Simulation summary

formula  space group  system  theory  remark  highest zone-center phonon frequency [cm⁻¹]  experiment
IBr (iodine(I) bromide)  Cmcm, No. 63  -  PET-OMat-S+D3(BJ) (machine-learned potential)  doubtful: it relaxed to a cell whose proportions differ from the given one's by over 8%; without LO-TO splitting  181  -
OF₂ (oxygen difluoride)  I4₁/amd, No. 141  at 2 GPa  r²SCAN+D3(BJ)  without LO-TO splitting  1019  -
Mg2GeO4  Fd-3m  -  r2SCAN meta-GGA  without LO-TO splitting  771  highest zone-centre phonon 777 cm⁻¹ (powder, Raman)
ZrTi₅Ga₂N₂  Amm2, No. 38  -  DFT (PBEsol)  without LO-TO splitting  591  -
AuGaSe₂  P1, No. 1  on the lattice of AuGaTe2  rVV10  without LO-TO splitting  250  -
YScIn₂N₄  I4/mmm, No. 139  -  PET-OMat-S+D3(BJ) (machine-learned potential)  without LO-TO splitting  500  -
Cs₂NaLiSe₂  P4̄m2, No. 115  -  WC  without LO-TO splitting  299  -
BaPtGa  P-6m2  -  DFT (PBEsol)  without LO-TO splitting  190  -
In₂GaAsSb₂  P4̄m2, No. 115  at 6 GPa  DFT (PBEsol)  without LO-TO splitting  239  -
Ge4S7Te  R3m  -  DFT (PBEsol)  without LO-TO splitting  332  -
LaCu₂In₃  P6/mmm, No. 191  -  DFT (PBEsol)  without LO-TO splitting  218  -
CaMgAsO4F  C2/c  -  r2SCAN meta-GGA  without LO-TO splitting  864  -
Cd₅SSe₃Te  R3m, No. 160  +2.4% uniaxial strain along [11-20], other dimensions held  DFT (PBEsol)  without LO-TO splitting  266  -
CoNi₅  P6̄2m, No. 189  on the lattice of CoPd5  r2SCAN meta-GGA  doubtful: the result may have an error that comes from the set-up or the analysis; without LO-TO splitting  139  -
MgSnCl₆  R3̄, No. 148  -  HSE06 hybrid DFT  without LO-TO splitting  317  -
L12 TaIr3  Pm-3m  at 2 GPa  PET-MAD-S 1.6 (machine-learned potential)  without LO-TO splitting  173  -
PtPdCu₆  P4/mmm, No. 123  -  MACE-MPA-0 (machine-learned potential)  without LO-TO splitting  221  -
MgCu2SiTe4  I-42m  -  r2SCAN meta-GGA  without LO-TO splitting  354  -
NbW  Cmmm  -  DFT (PBEsol)  without LO-TO splitting  236  -
TiSiO4  Cmmm  -  r2SCAN meta-GGA  without LO-TO splitting  874  -
K3AgC4N4  R3c  -  DFT (PBEsol)  without LO-TO splitting  2106  -
CoNiAgIr  Pmm2, No. 25  +0.5% uniaxial strain along [010]  DFT (PBEsol)  without LO-TO splitting  255  -
NaSrInF₆  P312, No. 149  at 2.5 GPa  r2SCAN meta-GGA  without LO-TO splitting  515  -
K₂VMnF₆  Fm3̄m, No. 225  -  PBEsol+U  without LO-TO splitting  524  -
BeZnS2  P-4m2  +1.5% uniaxial strain along [001]  DFT (PBEsol)  without LO-TO splitting  569  -
pyrochlore Sc2Si2O7  Fd-3m  -  r2SCAN meta-GGA  without LO-TO splitting  880  -
BiSbTe₃  P2/m, No. 10  at 1 GPa  optB88-vdW  without LO-TO splitting  150  BiSbTe3 (alloy, R-3m) at ambient pressure: highest zone-centre phonon 155.5 cm⁻¹ (Raman)
Ga₄Al₄TeSe₇  P3m1, No. 156  -  r²SCAN+D3(BJ)-ATM  without LO-TO splitting  458  -
CoMn₃Ni₄  P4/mmm, No. 123  -  MEAM (force field)  not the ground state; without LO-TO splitting  289  -
HfZr3Br8  R3m  -  HSE06+D3  without LO-TO splitting  274  -
CO₂ (carbon dioxide)  P4₂/mnm, No. 136  -  SevenNet-0+D3(BJ) (machine-learned potential)  without LO-TO splitting  2310  CO2 (alpha-CO2 (cubic), Pa-3): highest zone-centre phonon 2344 cm⁻¹ (film, 65 K, infrared transmission spectroscopy)
B₃PAsSb  P3m1, No. 156  -  DFT (PBEsol)  without LO-TO splitting  778  -